r2SCAN predicts that As2 Cs1 Mg4 P1 (P4/mmm) (1.5 GPa) has a theoretical minimum vertical band gap of 1.606 eV.
r2SCAN gives Ag4 Ni1 (Fmmm) an average volume per atom of 16 Å^3/atom.
MACE-MPA-0 (machine-learned potential) predicts that Au1 B1 Ba1 Se3 (C2/m) (6 GPa) has an average volume per atom of 23 Å^3/atom.
PBEsol predicts that BeZn3Se3Te (P3m1) (remark: without LO-TO splitting) has a maximum zone-center phonon frequency (no LO-TO splitting) of 507 1/cm.
r2SCAN gives Ge2 Mo3 Sn1 (P3m1) a density of 7.226 g cm⁻³, a mean NN distance of 2.603 Å, a unit cell dimension a of 4.174 Å, a c lattice constant of 16.81 Å and a mean bond length between the Mo site and its 4 nearest neighbours of 2.615 Å.
r2SCAN gives Nb1 Ru3 Ta2 Ti3 V3 (Cmm2) a formation energy per atom of -0.4 eV/atom.
PET-OMAD-S (machine-learned potential) predicts that Ge1 Si4 (C2/m) has an isotropic shear modulus μ (Hill approximation) of 48.20 GPa, an E$_{VRH}$ of 121.2 GPa, a polycrystalline Poisson's ratio ν (Hill average) of 0.257, an estimated Vickers hardness (empirical correlation) of 7.278 GPa, a longitudinal sound speed in the polycrystalline material of 7.014 km/s and a polycrystalline transverse sound velocity of 4.009 km/s. Experimentally, Si0.8Ge0.2 (alloy, Fd-3m) has a Young's modulus of 141 GPa (polycrystal, n-type, spark plasma sintered, nanoindentation), a Poisson's ratio of 0.235 (polycrystal, n-type, ball milled and hot pressed) and a nanoindentation hardness of 13.7 GPa (polycrystal, n-type, spark plasma sintered).
LDA gives rock salt CaO (Fm$\bar{3}$m) ((111)-plane biaxial strain: +0.8%) an average volume per atom of 13 Å^3/atom. As measured, unstrained CaO (Fm-3m) has a volume of 13.92 Å³/atom (298 K, diffraction).
GFN1-xTB (tight binding) predicts that Ge7 Pb1 Si1 Sn1 (Cm) has a highest zone-center phonon frequency of the computed cell of 332.7 1/cm.
PBEsol predicts that H4 Rb4 S3 Te1 (P1) (keeping the K$_{4}$H$_{4}$TeS$_{3}$ lattice) has a mean NN distance of 1.935 Å and a mean radius of the first coordination shell around the rubidium site of 2.828 Å.
PBEsol gives VNb2 (I4/mmm) an average volume per atom of 16 Å^3/atom.
PBEsol gives Cl3 Cu2 Hg1 I1 (P1) an average volume per atom of 26 Å^3/atom.